1T-ZrS2 in P-3m1 by LAK → volume 24 A^3/atom
YMnO3 in P63cm by B3LYP → volume 13 A^3/atom [experimental value: volume 12.41 Å³/atom (293 K, diffraction)]